Calculated properties

With vdW-DF-C09, we obtain for MoTlOCl4 (C2) a largest spin moment on one atom of 0.734 μB. With HLE17, we obtain for orthorhombic CuGeO3 (remark: not the ground state) a largest spin moment on one atom of 0.606 μB. Calculations on AlCrS3 (Cmc21) with PBEsol+SOC yield a largest spin moment on one atom of 2.881 μB and a largest orbital moment on one atom, in size of 0.022 μB. In the lab, CrLiO2 (R-3m) shows an ordered moment of 2.68 μB (for Cr, neutron diffraction). Calculations on layered CrLiO2 with vdW-DF-cx yield a largest spin moment on one atom of 2.746 μB.